DFT results

ZrNbN2 (P4/mmm) was studied in rev-vdW-DF2, where its V/N equals 11.4 Å3/atom.

Within PET-OMAD-S (machine-learned potential), Au3Ge (Fm-3m) is found to have a V/N of 17.4 Å3/atom.

Within r²SCAN, B1 sodium bromide is found to have a V/N of 26.2 Å3/atom. As measured, it has a volume of 26.64 Å³/atom (diffraction).

ScTaCl8 (P2) was studied in LDA, where its V/N equals 23.9 Å3/atom.

scheelite SrWO4 (I41/a) (+1.2% uniaxial strain along [001]) was studied in GGA-PBEsol, where its V/N equals 14.6 Å3/atom.

CuCdSe2 (R3m) was studied in GGA-PBEsol, where its V/N equals 23.6 Å3/atom.

Within GGA-PBEsol, HfGeSi2O8 (Cmm2) is found to have a V/N of 9.3 Å3/atom.

Within r²SCAN, HfWN2 (P-6m2) (+2% biaxial strain in the (10-10) plane) is found to have a V/N of 11.3 Å3/atom.

Within r²SCAN+D3(BJ), PF5 (phosphorus(V) fluoride) (I4/m) is found to have a V/N of 11.6 Å3/atom.

Within GGA-PBE, Ti2NbN3 (Immm) (-1% biaxial strain in the (100) plane) is found to have a V/N of 9.9 Å3/atom.

Within PBE+D3(BJ), ordered Hf0.5Ti0.5Cl4 (P2) is found to have a V/N of 26.0 Å3/atom.

Co2NiCu2Al5 (P4mm) (+1.5% biaxial strain in the (001) plane) was studied in GGA-PBEsol, where its V/N equals 12.1 Å3/atom.